Calculated properties

NaAgGa$_2$O$_4$ in P2$_1$ by r²SCAN => energy of formation -1.70 eV per atom
(0001)-oriented Sb$_4$Te$_3$ surface in R$\bar{3}$m by r2SCAN+rVV10 => surface energy 0.21 J/m²
Cs$_6$RbS in C2/c by r²SCAN => volume 96.2 Å³ per atom
InGaTe in P3m1 by r²SCAN => shear modulus 19 GPa, Young's modulus 48 GPa
LaCu$_2$In$_2$ in C2/m by r2SCAN+rVV10 => shear modulus 23 GPa, Young's modulus 62 GPa
monocalcium ferrite in Cmcm by r²SCAN => net moment 0.00 μB per atom
(111)-oriented TmNiSi$_2$ surface in Cmcm, without spin polarization by r²SCAN => work function 4.31 eV
Na$_2$CuO$_2$ in Immm by r²SCAN => bulk modulus 74 GPa
Sc2O3 in R-3c by PBE0 (remark: without LO-TO splitting) => top optical phonon 656 cm⁻¹ [experimental value: Sc2O3 (Ia-3): highest zone-centre phonon = 669 cm⁻¹ (powder, Raman)]
(101)-oriented MgAg$_5$Al$_2$ surface in I4/mmm by r²SCAN => surface energy 0.95 J/m²
Mn$_3$WO$_6$ in R$\bar{3}$ by HSE06, on the structure from r2SCAN => electronic permittivity 4.93
(001)-oriented TaNbO$_4$ surface in P2$_1$ by r²SCAN => surface energy 1.24 J/m²